With DFT (PBE), we obtain for V4WN5 in P-6m2 a ΔEf of -0.97 eV atom⁻¹.

Calculations on BaPd2Sb2 in P4/nmm with r2SCAN+rVV10 yield a ρ_calc of 8.16 g/cm3, an energy relative to the most stable decomposition products of -37 meV atom⁻¹, a cohesive energy of 4.21 eV atom⁻¹ and a D(EF) of 0.49 per eV per atom.

With HSE06 hybrid DFT, we obtain for Cs2PdI4 in I4/mmm a computed band gap of 1.91 eV.

Calculations on Mg2MnO3 in P-3m1 with r2SCAN+U yield a computed smallest direct gap of 3.11 eV.

Calculations on RbBaGdH6 in P-3 with r2SCAN meta-GGA (remark: the magnetic order is undecided) yield a maximum local magnetic moment of 6.83 μB, a magnetisation μ0M of 0.51 T and an energy of the lowest non-ferromagnetic order relative to the ferromagnetic state of 0.0 meV per magnetic atom.

With HSEsol, we obtain for LiLaSiS4 in Ama2 a computed band gap of 3.50 eV. When it is measured, the band gap is 3.71 eV.

Calculations on K3TaSe4 in I-43m with HSE06 hybrid DFT yield an average volume per atom of 33.2 Å³/atom.

Calculations on VWC2 in P63/mmc (compare: mixture) with DFT-LDA yield a V_LDA of 9.43 Å³/atom and a LDA formation energy of -0.400 eV atom⁻¹.

With r2SCAN meta-GGA, we obtain for SmCd3 in I4/mmm (remark: 4f moments left out) a net magnetization of 0.00 μB per atom.

With DFT (PBE), we obtain for Ba2EuMg3Ag3 in Amm2 a bulk modulus B0 of 28 GPa.

With DFT (PBE), we obtain for Ni3Si5B in P3m1 a ρ_calc of 4.85 g/cm3, an energy relative to the most stable decomposition products of 154 meV atom⁻¹, a cohesive energy of 5.01 eV atom⁻¹ and a D(EF) of 0.19 per eV per atom.

Calculations on Ti3Mo3Si2B in P-62m with r2SCAN meta-GGA yield a net magnetization of 0.00 μB per atom.